Computed values

At the PET-OMat-S (machine-learned potential) level, hexagonal Sc3BiN2 (P63/mmc) shows an E_f of -1.45 eV/atom.

At the HSE06+D3 level, triclinic C16H8F6O6S2 (P-1) shows a longest H–X distance (X = first-shell neighbor) of 1.081 angstrom.

According to r²SCAN, Co2Ni3Si10 (Immm) (-1.2% biaxial strain in the (001) plane) has a longest Si–X distance (X = first-shell neighbor) of 2.662 angstrom and an out-of-plane strain ε⊥ for the (001) orientation of 0.856 %.

According to SevenNet-0 (machine-learned potential), monoclinic ZrTaCoNi3 (Cm) (Cm ordering, 42% unlike pairs) has a bulk modulus B0 of 189 GPa.

At the GGA-PBEsol level, orthorhombic Sc3BN4 (Imm2) shows a mean atomic volume of 12.1 Å3/atom.

At the PET-OMAD-S (machine-learned potential) level, trigonal InGa3P3Sb (P3m1) (with the lattice vectors of InGa3As3Sb) shows a bulk modulus B0 of 43 GPa.

According to HSE12s, zinc-blende cadmium selenide (F-43m) has a conduction-band effective mass of 0.12 m_0. In the lab, CdSe (F-43m) shows an electron mass of 0.119 m_e (film, doped, 10.5 nm, 4.2 K, cyclotron resonance).

According to HISS, tetragonal LaMn2Sn2 (I4/mmm) has a calculated bandgap energy of 0.00 eV.

According to PET-OMat-S (machine-learned potential), tetragonal Co2Pd2Ni (I4mm) has an E_f of 0.02 eV/atom.

According to HISS, Nb8Re (I4/mmm) has a density of states within about 0.2 eV of the Fermi energy of 0.946 states/eV per atom.

At the HSE level, triclinic Zr3NbTa6Si8 (P1) (remark: doubtful: it includes the strain energy of another functional's geometry) shows an E_f of -0.85 eV/atom.

According to GGA-PBEsol, tetragonal Ni5PdIn2 (I4/mmm) (remark: without LO-TO splitting) has a maximum zone-center phonon frequency (no LO-TO splitting) of 273 1/cm.